Ba2Cl2S [P-3m1, #164] | r2SCAN+D3(BJ) (remark: doubtful) | hole mass (harmonic mean over directions) 3.513 m_e
CdP2 [Pna21], -1.5% uniaxial strain along [010] | r2SCAN50 | theoretical smallest direct gap 4.650 eV [experiment: unstrained CdP2 (P43212): band gap 2.02 eV (single crystal, 293 K)]
Cu3Mg2Zn [R-3m, #166] | LAK | energy of formation -0.14 eV per atom
Al5InN4Sb2 [R3, #146] | r2SCAN+D3(BJ) | density of states within about 0.4 eV of the Fermi level 0.051 states/eV per atom
CGe7 [Pm, #6] | SCAN | density of states within about 0.2 eV of the Fermi level 0.086 states/eV per atom
LiNbOsPb [F-43m, #216] | MACE-MPA-0+D3(BJ) (machine-learned potential) (remark: without LO-TO splitting) | top optical phonon 380 cm⁻¹
Br3ClCs2Hg [Immm, #71], (100) biaxial strain, ε = -0.5% | DD-r2SCANH | theoretical smallest direct gap 4.359 eV
rhombohedral double perovskite Ba2BiO6Ta, at 10 GPa | PET-MAD-S 1.6 (machine-learned potential) | volume 14.7 Å³ per atom
ordered Rb1.5K0.5O [P-4m2, #115] | HSE06 | theoretical band gap 2.67 eV
B11 TiAg [P4/nmm], +1.2% shear strain between [100] and [001] | MACE-MPA-0 (machine-learned potential) | lowest optical phonon at the zone centre (negative if imaginary) 84.71 cm⁻¹
MnP-type NiSi [Pnma], +1% uniaxial strain along [100] | HSE06 | theoretical band gap 0.00 eV [experiment: unstrained NiSi (Pnma): band gap 0 eV (a metal, no gap)]
TiMoSi [P-62m] | r²SCAN (remark: doubtful) | resistivity at 300 K 149.0 μΩ cm